First-principles data

formula  space group  case  experiment  theory  remark  mean atomic volume [Å³/atom]
monoclinic MoTi₂Zr₂C₄  Cm, #8  biaxial ε∥ = -3%, (001) plane  -  DFT-r2SCAN  -  12
orthorhombic Ca₃BaO₄  Cmmm, #65  under 1.5 GPa  -  SevenNet-0 (machine-learned potential)  -  16
stannite Cu2CdGeSe4  I-42m  -1.5% biaxial strain in the (100) plane  -  DFT-HSE06  -  23
tetragonal NiCoCaGe₂  I-4m2, #119  biaxial ε∥ = -2%, (001) plane  -  DFT-PBEsol  -  16
monoclinic Au₂La₃Si₄  C2/m, #12  -  -  SevenNet-0 (machine-learned potential)  -  23
rhombohedral Co₃Ru₂Si₁₀  R-3m, #166  under 10 GPa  -  DFT-r2SCAN  -  13
MgLuPd4In2  R-3m  +1.5% uniaxial strain along [0001]  -  DFT-r2SCAN  -  18
SrZrSbPO8  Cm  -  -  DFT-PBEsol  -  15
Ga2S3  R-3m  at 1.5 GPa  Ga2S3 (Cc) at ambient pressure: volume 21.34 Å³/atom (294 K, diffraction)  rVV10  -  19
tetradymite-type Bi₂Te₂Se  R-3m, #166  -  -  HSE06+D3  -  33
cubic CoTi  Pm-3m, #221  -  -  DFT-r2SCAN  not the ground state  13
MgCdH4F8  F222  -  -  SevenNet-0+D3(BJ) (machine-learned potential)  -  9
rhombohedral PtCo₂Fe₅  R3m, #160  biaxial ε∥ = +3%, (0001) plane  -  EAM (force field)  -  12
HfSiGe2O8  C2/m  C2/m order with 67% unlike pairs  -  MACE-MPA-0 (machine-learned potential)  -  10
TiVNbN3  P3m1  -  -  MACE-MPA-0 (machine-learned potential)  -  10
trigonal Al₂Ca₂Se₅  P-3m1, #164  -  -  DFT (LDA)  -  25